{"compound": "ordered In₀.₄Ga₀.₆P₀.₄As₀.₆", "space_group": "Cm", "system": "(010) in-plane biaxial strain of +1.5%", "method": "DFT-PBEsol", "lattice constant a [Å]": 13.64, "lattice constant b [Å]": 4.022, "lattice constant c [Å]": 10.10, "density [g/cm³]": 4.990, "mean distance to the nearest neighbour [Å]": 2.454, "shortest distance from In to its first shell of neighbours [Å]": 2.545}
{"compound": "Ni2PO5", "space_group": "I41/amd", "method": "PBE+U", "lattice constant a [Å]": 5.359, "lattice constant c [Å]": 12.08}
{"compound": "RbBr", "space_group": "Pm-3m", "method": "DFT (LDA)", "lattice constant a [Å]": 3.967, "density [g/cm³]": 4.398, "mean distance to the nearest neighbour [Å]": 3.436, "shortest distance from Rb to its first shell of neighbours [Å]": 3.436, "longest distance from Rb to its first shell of neighbours [Å]": 3.436, "expt.": "RbBr (Fm-3m): density = 3.35 g/cm³ (single crystal, 300 K)"}
{"compound": "Sn₁₂GdNa₁₀", "space_group": "I-43m", "method": "PBE+U", "lattice constant a [Å]": 11.29}
{"compound": "Co2OS", "space_group": "R3m", "method": "DFT-PBE", "lattice constant a [Å]": 3.014, "lattice constant c [Å]": 17.05, "density [g/cm³]": 6.164, "mean distance to the nearest neighbour [Å]": 2.205}
{"compound": "L12 Ni₃Ge", "system": "P = 8 GPa", "method": "DFT-PBEsol", "lattice constant a [Å]": 3.486, "density [g/cm³]": 9.748, "mean distance to the nearest neighbour [Å]": 2.465, "shortest distance from Ni to its first shell of neighbours [Å]": 2.465, "longest distance from Ni to its first shell of neighbours [Å]": 2.465, "change in volume [%]": -3.339, "expt.": "Ni3Ge (ordered Cu3Au type, Pm-3m) at ambient pressure: a = 3.57 Å"}
{"compound": "MoSi2-type CuHf₂", "method": "DFT-PBEsol", "lattice constant a [Å]": 3.135, "lattice constant c [Å]": 11.00, "density [g/cm³]": 12.92, "mean distance to the nearest neighbour [Å]": 2.803, "expt.": "a = 3.164, c = 11.153 Å (C11b)"}
{"compound": "FeMnBi₂O₆", "space_group": "R3", "system": "(0001) in-plane biaxial strain of +1%", "method": "DFT-PBEsol", "lattice constant a [Å]": 5.546, "lattice constant c [Å]": 13.25, "density [g/cm³]": 8.819, "mean distance to the nearest neighbour [Å]": 2.028, "shortest distance from O to its first shell of neighbours [Å]": 1.930, "longest distance from O to its first shell of neighbours [Å]": 2.084}
{"compound": "AgNa₂I₃", "space_group": "P-3m1", "system": "(0001) in-plane biaxial strain of -0.8%", "method": "DFT-PBEsol", "lattice constant a [Å]": 4.387, "lattice constant c [Å]": 10.94, "density [g/cm³]": 4.870, "mean distance to the nearest neighbour [Å]": 3.090, "shortest distance from I to its first shell of neighbours [Å]": 3.014, "longest distance from I to its first shell of neighbours [Å]": 3.186}
{"compound": "ordered Sc₀.₂₅In₀.₅Al₀.₂₅N", "space_group": "P4mm", "method": "DFT-PBE", "lattice constant a [Å]": 3.217, "lattice constant c [Å]": 9.053, "density [g/cm³]": 6.339, "mean distance to the nearest neighbour [Å]": 2.130}
{"compound": "ordered Ta₀.₅Nb₀.₅C", "space_group": "P-6", "method": "DFT-PBE", "lattice constant a [Å]": 5.299, "lattice constant c [Å]": 6.022, "density [g/cm³]": 10.14, "mean distance to the nearest neighbour [Å]": 2.167, "shortest distance from Nb to its first shell of neighbours [Å]": 2.153, "longest distance from Nb to its first shell of neighbours [Å]": 2.205}
{"compound": "CoPdSi2", "space_group": "P21", "system": "-1.2% uniaxial strain along [100]", "method": "DFT-PBEsol", "lattice constant a [Å]": 4.545, "lattice constant b [Å]": 4.638, "lattice constant c [Å]": 4.639, "density [g/cm³]": 7.526, "mean distance to the nearest neighbour [Å]": 2.382, "shortest distance from Co to its first shell of neighbours [Å]": 2.350}
{"compound": "ThCr2Si2-type BaRu2As2", "space_group": "I4/mmm", "method": "DFT-PBE", "lattice constant a [Å]": 4.195, "lattice constant c [Å]": 12.33, "density [g/cm³]": 7.487, "mean distance to the nearest neighbour [Å]": 2.648, "expt.": "a = 4.152, c = 12.25 Å (ThCr2Si2-type tetragonal, 300 K, powder XRD)"}
{"compound": "Al₃ScO₆", "space_group": "R3", "method": "DFT-PBEsol", "lattice constant a [Å]": 4.930, "lattice constant c [Å]": 13.26, "density [g/cm³]": 3.960, "mean distance to the nearest neighbour [Å]": 1.893}
{"compound": "ScLiS₂", "space_group": "P3m1", "system": "(0001) in-plane biaxial strain of -1%", "method": "PBE+D3(BJ)", "lattice constant a [Å]": 3.887, "lattice constant c [Å]": 18.44, "density [g/cm³]": 2.395, "mean distance to the nearest neighbour [Å]": 2.385, "shortest distance from Sc to its first shell of neighbours [Å]": 2.306, "longest distance from Sc to its first shell of neighbours [Å]": 2.763}
{"compound": "GeBi2S2Te2", "space_group": "Imm2", "system": "at 6 GPa", "method": "DFT-PBE", "lattice constant a [Å]": 5.609, "lattice constant b [Å]": 5.936, "lattice constant c [Å]": 11.34, "density [g/cm³]": 7.123, "mean distance to the nearest neighbour [Å]": 2.669, "shortest distance from S to its first shell of neighbours [Å]": 2.322}